* Be₂BO₃F(0001) in No. 167, top layer a half layer of F, then Be, from the bulk band edges: HSE06 hybrid DFT CBM depth below vacuum 3.0 eV
* Pb3ZrTi2O9 in Pmm2, (100) surface, ending in Pb3O3 over ZrTi2O6, from the bulk band edges: HSE06 hybrid DFT CBM depth below vacuum 1.9 eV
* CeCsF₅(101̄) in No. 14, top layer 3 F, then 2 F, F, CsCeF₃, Cs₂Ce₂F₂, CsCeF₃, F, 2 F and 2 F, from the bulk band edges: HSE06 hybrid DFT CBM depth below vacuum 5.2 eV
* ZnMg₂Te₃(331̄) in No. 9, top layer ZnMg2Te3, then ZnMg2Te3, from the bulk band edges: r2SCAN+rVV10 CBM depth below vacuum 3.2 eV
* AlGaCu₂Se₄(103) in No. 121, top layer a half layer of Cu, then Se and Ga, from the bulk band edges: HSE06 hybrid DFT CBM depth below vacuum 4.1 eV
* YNaO₂(110) in No. 15, top layer Na, then O, from the bulk band edges: r2SCAN meta-GGA CBM depth below vacuum -0.4 eV
* RuCoSrO₆(112̄2) in No. 149, top layer O, then 2 O, from the bulk band edges: r2SCAN+U CBM depth below vacuum 6.0 eV
* Zn₄MgO₅(101̄0) in No. 156, top layer Mg₂Zn₃O₅, then Zn₅O₅, from the bulk band edges: r2SCAN meta-GGA CBM depth below vacuum 4.2 eV [experiment: Zn0.8Mg0.2O (P63mc): electron affinity = 3.7 eV (film, UPS and UV-vis Tauc gap)]
* BaSr3Bi2O in I4mm, (110) surface, ending in half a plane of Sr over BaSrBi2O, from the bulk band edges: HSE06 hybrid DFT CBM depth below vacuum 1.3 eV
* In₂S₃(010) in No. 9, top layer InS₂, then InS, from the bulk band edges: HSE06 hybrid DFT CBM depth below vacuum 4.3 eV
* MgCaSrSbP(100) in No. 36, top layer MgCaSrSbP, then MgCaSrSbP, from the bulk band edges: r2SCAN+rVV10 CBM depth below vacuum 2.6 eV
* Sn₃GeO₈(001) in No. 71, top layer 2 O, then Sn₃GeO₄, from the bulk band edges: r2SCAN meta-GGA CBM depth below vacuum 6.2 eV
* melilite-type ZnCa₂Ge₂O₇(110), top layer GeO, then 2 O, from the bulk band edges: HSE06 hybrid DFT CBM depth below vacuum 2.4 eV
* SO₃(101̄) in No. 14, top layer O, then S, from the bulk band edges: HSE06 hybrid DFT CBM depth below vacuum 3.1 eV
* InBiBa₂Se₅(100) in No. 36, top layer a half layer of InBiBa2Se5, then InBiBa2Se5, from the bulk band edges: HSE06 hybrid DFT CBM depth below vacuum 3.3 eV
* Heusler CrRu₂Ge(111), top layer a half layer of Ru, then Ge, from the bulk band edges: r2SCAN meta-GGA CBM depth below vacuum 3.8 eV